β-silicon nitride, (0001) surface plane, slab thickness = 7.3 Å by HSE06@PBE -> computed VBM–CBM gap 3.34 eV; vs experiment: bulk Si3N4 (amorphous): band gap = 5.0 eV (stoichiometric)
trigonal SnGe2S3 in P3m1, (11-20) surface plane, slab thickness = 3.8 Å by LDA -> electron affinity χ 4.18 eV
hexagonal magnesium telluride in P6_3mc, (10-10) surface plane, slab thickness = 12.0 Å by r²SCAN -> computed VBM–CBM gap 2.43 eV; vs experiment: bulk MgTe (phase not stated): band gap = 3.49 eV
tetragonal RuVN in I-4m2, (100) surface plane, slab thickness = 4.0 Å by GGA-PBE -> work function Φ 4.23 eV
RbLaCl4 in R-3m by PBE+D3(BJ) -> V/N 31.1 Å3/atom
β-tin by LDA -> near-Fermi-level density of states (DOS, window half-width ≈ 0.2 eV) 0.446 states/eV per atom, mean carrier speed at the Fermi energy 13.28 10⁵ m/s
α-quartz GeO2 in P3221, (0001) surface, 7.6 Å film by HSE06@PBE -> ionisation energy 9.63 eV
trigonal ordered HfS0.4Se1.6 in P3m1, Sb_Se (site 2 of 8), 12.5% Sb-doped by PBE+D3(BJ) (remark: doubtful) -> net spin magnetisation per cell 0.291 Bohr magnetons, maximum local spin moment 0.095 Bohr magnetons
monoclinic Mo6W in C2/m by EAM (force field) -> bulk modulus K 283 GPa
tetragonal Mo5CrSi2 in P-4m2 by GGA-PBEsol (remark: doubtful: it includes the strain energy of another functional's geometry) -> ΔE_mix vs. Pm-3n Cr3Si and Pm-3n Mo3Si 31.84 meV per atom
GaAlNP in Pmm2, Cd substituting for Ga, 1 in 8 by GGA-PBE -> near-Fermi-level density of states (DOS, window half-width ≈ 0.4 eV) 0.121 states/eV per atom
orthorhombic RhRu3 in Cmcm, (001) surface plane, slab thickness = 6.5 Å by GGA-PBE -> surface energy γ 2.46 J/m2
monoclinic ordered Al0.25Ga0.75P0.25Sb0.75 in Pm by PET-OMAD-S (machine-learned potential) -> bulk modulus K 54 GPa
double perovskite Cs2AgInBr6 in Fm-3m by GGA-PBEsol -> V/N 32.5 Å3/atom
tetragonal SrLi4Se2I2 in P4/mmm, Te_I (4-fold site), 1 of 8 replaced by GGA-PBEsol -> cell parameter a 4.703 Å, lattice constant c 11.24 Å, average nearest-neighbor distance at the 4-coordinate dopant site 3.286 Å, volume change per atom -0.204 %
trigonal ordered AlTe0.25Se0.5S0.25 in P3m1, Ge_Al (site 4 of 4), ε_biaxial = +0.75%, strain plane (0001) in the ordered-cell basis, doping level 1/16 by MACE-MPA-0+D3(BJ) (machine-learned potential) -> substitution energy E_sub 0.97 eV
tetragonal NbHfO4 in P-4m2 by GGA-PBEsol -> V/N 10.5 Å3/atom
β-tellurium dioxide in Pbca by revPBE+D3(BJ) -> computed direct gap E_g,dir 2.134 eV; vs experiment: optical gap = 3.7 eV (optical absorption)
rhombohedral WSSe in R3m, 2D sheet, 4-layer slab by PBE+D3(BJ) -> cleavage energy E_cl 0.67 J/m2
rhombohedral InScO3 in R3c, (11-20) surface plane, slab thickness = 5.4 Å by r²SCAN -> surface energy γ 1.52 J/m2
ScAgP2S6 in P-31c by HSE -> computed VBM–CBM gap 2.91 eV
rock-salt TaC in Fm-3m, neutral O interstitial, 32-atom cell by GGA-PBE -> near-Fermi-level density of states (DOS, window half-width ≈ 0.4 eV) 0.306 states/eV per atom
Ge4Te3Se in R3m by GGA-PBEsol -> m_e* 0.24 mₑ
tetragonal sodium ferrite in P4_12_12 by PBE0 -> computed widest gap in the density of states around E_F 5.307 eV, computed E_LUMO − E_HOMO 5.307 eV, maximum local spin moment 3.983 Bohr magnetons; vs experiment: NaFeO2 (β, Pna21): ordered moment = 4.2 μB (for Fe, 290 K)